First-principles data

- Co1 Mo5 Nb6 (Immm): SOGGA11 V/N 16.2 Å³ per atom
- pyrite-type silica (Pa-3): DFT-PBEsol V/N 7.4 Å³ per atom; vs experimental value: SiO2 (P3121): volume = 12.62 Å³/atom (diffraction)
- Mn3 Pd12 V1 (P4/mmm): DFT-PBEsol V/N 14.2 Å³ per atom
- Cd4 Mg4 S1 Se4 Te3 (P1): DFT-r2SCAN V/N 23.8 Å³ per atom
- As1 In1 Pb1 Se1 (R3m): DFT-PBEsol V/N 33.1 Å³ per atom
- Y3ScS4 (Pm-3m): SevenNet-l3i5 (machine-learned potential) V/N 20.4 Å³ per atom
- K1 Te6 U2 (Immm): DFT (LDA) V/N 31.1 Å³ per atom
- Sc2ZrIn (P4/mmm): DFT-PBEsol V/N 22.3 Å³ per atom
- Co1 S6 Ti3 (R-3): SevenNet-0 (machine-learned potential) V/N 16.6 Å³ per atom
- SbGaCl6 (R-3): SevenNet-0 (machine-learned potential) V/N 26.7 Å³ per atom; vs experimental value: SbGaCl6 (P21/c): volume = 29.48 Å³/atom (diffraction)
- ordered Si0.5Ge0.3Sn0.2 (Cm), +1.5% uniaxial strain along [001]: SevenNet-0 (machine-learned potential) V/N 24.1 Å³ per atom
- Ag3 Pt2 (I4/mmm): DFT-r2SCAN V/N 16.3 Å³ per atom